crystal	space group	case	method	remark	result	lab value
HfNbMo	Imma	-	HSE06	-	density of electronic states g(E) within roughly 0.2 eV on either side of the Fermi level 0.859 states/eV per atom	-
MgRhPdGa	F-43m	-	HSE06	-	theoretical VBM–CBM gap 0.00 eV	-
SnGaInLa	Pmmm	-	SCAN+rVV10	doubtful: it includes the strain energy of another functional's geometry	ΔE_f -0.62 eV per atom	-
VWSe2Te2	P-6m2	-	HSE06	-	net magnetic moment μ 0.17 μ_B/atom	-
ScPtNiZn	I-4m2	-	SCAN+rVV10	-	density of electronic states g(E) within roughly 0.2 eV on either side of the Fermi level 0.332 states/eV per atom; average Fermi velocity 6.237 10⁵ m/s	-
BAs	P63/mmc	-	r²SCAN	-	volume 12.4 Å^3/atom	BAs (F-43m): volume 13.63 Å³/atom (diffraction)
YPd6Ga	P4/mmm	-	r²SCAN	-	ΔE_f -0.68 eV per atom	-
Cu2In2AuSb	R-3m	-	PET-OMAD-S (machine-learned potential)	-	second-order elastic constant C11 88.99 GPa; second-order elastic constant C12 94.90 GPa; second-order elastic constant C13 70.05 GPa; second-order elastic constant C33 82.46 GPa; second-order elastic constant C44 18.60 GPa	-
SnHgSe2	P4/mmm	-	HSE06	-	volume 25.1 Å^3/atom	-
In3NaP2Se2	P-4m2	-	PBEsol+D3(BJ)	-	volume 26.8 Å^3/atom	-
AlSc2N3	C2/m	+1.5% [010]/[100] shear strain	PBEsol	-	lowest optical phonon frequency at Γ (imaginary shown as negative) 152.0 cm⁻¹	-
1T-TaSe2	P-3m1	+2% uniaxial strain along [1-100]	HSE06+D3(BJ)	without LO-TO splitting	highest Γ-point phonon frequency 285 cm⁻¹	-
Zn3MgO4	P-43m	uniaxial strain ∥ [001]: -4.5%	WC	-	energy relative to the unstrained structure 2.870 meV atom⁻¹; uniaxial stress (tension positive) -1.243 GPa	-
CuMnSr4O6	C2/m	-	r²SCAN	-	mean Cu–neighbor distance (4 nearest neighbors) 2.027 angstrom; mean Mn–neighbor distance (4 nearest neighbors) 1.901 angstrom	-
TaIr3	P63/mmc	-	LAK	-	density of electronic states g(E) within roughly 0.2 eV on either side of the Fermi level 0.318 states/eV per atom	-
h-MgO	P63/mmc	+0.75% biaxial strain in the (11-20) plane	r²SCAN	-	volume 11.0 Å^3/atom	unstrained MgO (Fm-3m): volume 9.28 Å³/atom (77 K, diffraction)
Au2CuSbSe4	I-4	-	HSE06	doubtful: the cell and its end members may not have kept one structure	alloy formation enthalpy from the I-42m parent compounds Cu3SbSe4 and Au3SbSe4 -0.659 meV atom⁻¹	-
Al5GaPAs5	P3m1	-1.2% biaxial strain parallel to (0001)	vdW-DF2	-	theoretical VBM–CBM gap 1.52 eV	-
In2AlSr3	P4/mmm	-	PET-OMat-S (machine-learned potential)	-	incompressibility 30 GPa	-
ZnTaGe2	P4/mmm	-	PBEsol	-	ΔE_f 0.06 eV per atom	-
CuAl2	P21/m	-	PBEsol	-	volume 14.2 Å^3/atom	CuAl2 (I4/mcm): volume 14.96 Å³/atom (diffraction)
AgAu3	Pmm2	-	MS-PBEl	-	density of electronic states g(E) within roughly 0.2 eV on either side of the Fermi level 0.305 states/eV per atom; average Fermi velocity 11.29 10⁵ m/s	-
HgSrKP	F-43m	-	PBEsol	doubtful	static dielectric constant κ 43.8	-
AlGa2In3Sb6	P-4m2	-	PBEsol	-	lowest optical phonon frequency at Γ (imaginary shown as negative) 32.86 cm⁻¹; direction-averaged lattice contribution to the thermal conductivity at 300 K 10.54 W m⁻¹ K⁻¹; 300 K lattice thermal conductivity (LTC) transverse to the c axis 11.64 W m⁻¹ K⁻¹; c-axis lattice thermal conductivity at 300 K 8.342 W m⁻¹ K⁻¹; average lattice thermal conductivity of the isotopically pure crystal at 300 K 10.62 W m⁻¹ K⁻¹	-
PtTa4	C2/m	-	PBEsol	-	incompressibility 227 GPa	-
KAg2AsCl6	R-3	-	PBEsol	-	ΔE_f -0.87 eV per atom	-
AuAgCs2Te2	P-6m2	-	LDA	-	ΔE_f -0.66 eV per atom	-
AsPO2F6	P-1	-	PBE0+SOC	-	theoretical smallest direct gap 8.009 eV	-
InScS3	P2_1/m	-	HSE06+D3	-	theoretical smallest direct gap 2.947 eV	-
Pb2TlKCl6	R3	+1% biaxial strain parallel to (10-10)	PET-MAD-S 1.6 (machine-learned potential)	-	energy relative to the unstrained structure 0.415 meV atom⁻¹; mean in-plane stress σ_∥ (positive = tensile) 0.196 GPa	-
PdCs2Te2	Immm	-	PBEsol	-	electron effective mass 0.61 m_e	-
Pd2CoAuAs2	P-4m2	-	HISS	-	density of electronic states g(E) within roughly 0.2 eV on either side of the Fermi level 0.369 states/eV per atom; near-E_F spin polarization -10.00 %; largest local spin magnetic moment μ_spin 2.562 Bohr magnetons	-